* ordered Ba0.5Ca0.5TiO3 [I-42m, #121]: DFT (PBEsol) (remark: doubtful) harmonic mean of the directional hole effective masses 1.229 m₀
* CuO, 2D sheet, at the lattice parameters of SnO: DFT (PBE) mean nearest-neighbor separation 1.942 angstrom, separation of the outermost nuclei along the surface normal 0.543 angstrom, mean distance d_avg of the 4 nearest atoms from the Cu site 1.942 angstrom
* CaTiCl5 [C2/c]: DFT (PBEsol) mean atomic volume 25.7 A^3/atom
* ordered BeCdSe1.5Te0.5 [Pmm2, #25]: DFT (PBE) density 5.167 g cm⁻³, mean nearest-neighbor separation 2.410 angstrom, unit-cell parameter a 4.008 angstrom, unit cell dimension b 8.114 angstrom, lattice parameter c 6.001 angstrom, mean distance d_avg of the 4 nearest atoms from the Be site 2.355 angstrom
* AuCoSn2 [P3m1, #156]: DFT (r2SCAN) E_f -0.03 eV per atom
* ScPb2TaO6 [Amm2, #38]: DFT (r2SCAN) (remark: doubtful: it includes the strain energy of another functional's geometry) E_f -2.63 eV per atom
* ReTe2 [P6_3/mmc, #194]: rev-vdW-DF2 lowest ω_opt(Γ) (< 0 if imaginary) 22.95 1/cm
* ordered KTa0.5Nb0.5O3 [P4/mmm, #123], [100] axis strained uniaxially by +1.5%: hybrid DFT (HSE06) calculated smallest valence-to-conduction band gap at the same k-point 3.369 eV
* TaWMoN3 [R3, #146]: DFT (r2SCAN) (remark: doubtful: the average over energy may be far from the value at the Fermi level itself, and can even change the other way) density of states N(E) averaged over approximately EF ± 0.2 eV 0.475 states/eV per atom
* Hf3Ge3N8 [R3, #146]: PBE0@PBE calculated E_gap 2.90 eV
* ReMoN2O2 [Pc], at 2 GPa: DFT (PBE) density of states N(E) averaged over approximately EF ± 0.4 eV 0.320 states/eV per atom
* Ru3PtNi8 [C2/m, #12]: MACE-MPA-0 (machine-learned potential) lowest ω_opt(Γ) (< 0 if imaginary) 82.21 1/cm
* GeSi2N4 [Pm, #6], under biaxial strain of +3% in the (001) plane: DFT (PBE) electron effective mass 0.38 m₀
* TaMoS3Se [P3m1, #156], under biaxial strain of +1% in the (0001) plane: r²SCAN+D3(BJ) density of states N(E) averaged over approximately EF ± 0.2 eV 0.422 states/eV per atom
* LiTaO3 [Cmcm, #63]: DFT (PBE) (remark: doubtful: it includes the strain energy of another functional's geometry) E_f -2.56 eV per atom; vs observed: LiTaO3 (rhombohedral, R3c): formation enthalpy = -1416 kJ/mol (powder, 298 K, oxide melt solution calorimetry with thermochemical cycle)
* AsGaSc2N4 [Pm]: MACE-MPA-0 (machine-learned potential) (remark: without LO-TO splitting) top zone-centre optical mode 658 1/cm